Formula & Symmetry & System & Theory & Theoretical band gap [eV] & experiment \\
\hline
InPS4 & I-4 & +3% [100] uniaxial strain, lateral dimensions fixed & DFT-LDA & 2.10 & unstrained InPS4 (I-4): band gap 3.44 eV \\
Hf3SnO8 & Amm2 & - & HSE06@PBE & 4.39 & - \\